[GLLB-SC] Ge5Si [Imm2], (010) facet, 18.2 Å layer with hydrogen surface passivation: computed smallest direct gap = 1.160 eV
[PBEsol] Ga-I: lattice constant b = 7.632 Å, density = 5.962 g/cm³, mean distance to the nearest neighbour = 2.492 Å, shortest distance between two atoms = 2.492 Å; vs expt.: a = 4.521, b = 7.662, c = 4.527 Å (293 K, on the paper's own axes), density 5.91 g/cm³ (complex, 298 K)
[LDA] ordered Ge0.1Si0.9 [R3m], neutral vacancy on the Si sublattice (site 4 of 9), 30-atom supercell, Si-rich conditions: formation energy = 3.47 eV
[PW91] MoO2, (100)-oriented film, thickness ~9 Å, Se replacing the outermost O atoms: work function = 4.97 eV